DFT results

1. S5Se3W4 (space group No. 8): PBE+D3(BJ) density 8.565 g/cm3, average distance from each atom to its closest neighbor 2.439 Å, lattice parameter a 25.38 Å, b-axis length 3.200 Å, lattice parameter c 5.540 Å, β (conventional cell) 102.6 degrees
2. zinc-blende GaP (space group F-43m), -3% biaxial strain in the (001) plane, other dimensions held: PBE lowest optical phonon frequency at Γ (imaginary shown as negative) 369.5 cm⁻¹, relative permittivity εr (electronic contribution, averaged over directions) 10.20, mean long-wavelength refractive index 3.193; vs expt.: unstrained GaP (F-43m): electronic permittivity 9.1 (300 K); unstrained GaP (zincblende, F-43m): refractive index 3.452 (about 540-590 nm where possible)
3. Ni3PtSi2Ti2 (space group No. 6): rSCAN density of electronic states g(E) within roughly 0.2 eV on either side of the Fermi level 0.440 states/eV per atom
4. C4Si3Ti (space group No. 156): PBEsol lattice parameter a 3.120 Å, lattice parameter c 20.73 Å, density 3.424 g/cm3, average distance from each atom to its closest neighbor 1.908 Å, shortest Ti–X distance (X in the first shell) 1.962 Å, d_max from Ti to its first coordination shell 2.072 Å
5. TiGe2O6 (space group C222): PBE calculated smallest direct gap 3.844 eV
6. MoSe4W, two-dimensional crystal: PBE0 ionisation energy 5.97 eV
7. Ba3Mn2O9Rh (space group No. 160): PBE (remark: doubtful) density of electronic states g(E) within roughly 0.4 eV on either side of the Fermi level 0.314 states/eV per atom, spin polarization P close to the Fermi level -37.66 %
8. RhPd (space group P4/mmm), -3.6% uniaxial strain along [110]: MACE-MPA-0 (machine-learned potential) cell volume per atom 14.7 Å³/atom
9. Ba3O9Ti2Zr (space group No. 123), sheared by +3% between the [110] and [001] axes: optB88-vdW average electron effective mass 0.65 m₀
10. CN2NbW2 (space group No. 6): PET-MAD-S 1.6 (machine-learned potential) compression modulus 289 GPa
11. MnPbS3 (space group No. 186): MACE-MPA-0 (machine-learned potential) cell volume per atom 20.4 Å³/atom
12. HgPb4SnTe6 (space group No. 164): PBE density 7.816 g/cm3, average distance from each atom to its closest neighbor 3.211 Å, lattice parameter a 4.582 Å, lattice parameter c 22.36 Å, average Hg-site bond length (6 nearest neighbors) 3.140 Å
13. S2Se2SnZr (space group No. 156): PBE+D3(BJ) cell volume per atom 23.6 Å³/atom
14. BiCuOSe (space group No. 129), under biaxial strain of -1% in the (110) plane: PBEsol lattice parameter a 3.897 Å, lattice parameter c 8.799 Å, density 9.138 g/cm3, average distance from each atom to its closest neighbor 2.399 Å, shortest Se–X distance (X in the first shell) 2.478 Å, d_max from Se to its first coordination shell 2.478 Å; vs expt.: unstrained BiCuOSe (ZrCuSiAs type, P4/nmm): density 8.9 g/cm³ (298 K, theoretical density from lattice parameters); unstrained BiCuOSe (tetragonal layered, P4/nmm): a = 3.926, c = 8.925 Å (XRD refinement)
15. CuGa5Se8 (space group No. 216): r2SCAN E_form -0.53 eV/atom
16. CdO7Si2Sn (space group No. 5), under biaxial strain of +1.5% in the (001) plane: PBE lattice parameter a 6.959 Å, b-axis length 8.770 Å, lattice parameter c 4.649 Å, density 4.798 g/cm3, average distance from each atom to its closest neighbor 1.737 Å, shortest Sn–X distance (X in the first shell) 2.070 Å
17. C4PbSi3 (space group No. 215): PBE+D3(BJ) calculated energy band gap 2.04 eV
18. AlBN2 (space group No. 115), sheared by +2.4% between the [100] and [001] axes: PBEsol lowest optical phonon frequency at Γ (imaginary shown as negative) 423.4 cm⁻¹, relative permittivity εr (electronic contribution, averaged over directions) 4.864
19. CdI2-type HfS2, under biaxial strain of -2% in the (0001) plane: PBE+D3(BJ) (remark: without LO-TO splitting) maximum zone-center phonon frequency (no LO-TO splitting) 345 cm⁻¹; vs expt.: unstrained HfS2 (P-3m1): highest zone-centre phonon 338 cm⁻¹ (Raman at room temperature)
20. C4LuRu6Y (space group No. 191), under biaxial strain of +1.5% in the (0001) plane: r2SCAN strain along the (0001) plane normal -0.877 %
21. Ba5Cl2Br8 (space group P4/n): PBEsol lattice parameter a 11.86 Å, lattice parameter c 7.204 Å, density 4.578 g/cm3, average distance from each atom to its closest neighbor 3.178 Å
22. Mg2SSe6Si, two-dimensional crystal, both in-plane lattice constants changed by +0.75%: PBE (remark: doubtful: the cells may differ in a second way, such as a distortion that only some of them made, so their differences needn't come from the stated change) electron affinity 5.18 eV
23. O2Ti (space group No. 227), P = 4.5 GPa: PBE0 calculated energy band gap 5.80 eV; vs expt.: O2Ti (phase not stated) at ambient pressure: band gap 3.05 eV (above 800 K)
24. AgInO (space group No. 123): PBEsol density 7.773 g/cm3, average distance from each atom to its closest neighbor 2.271 Å, lattice parameter a 3.401 Å, lattice parameter c 4.410 Å, average Ag-site bond length (4 nearest neighbors) 2.405 Å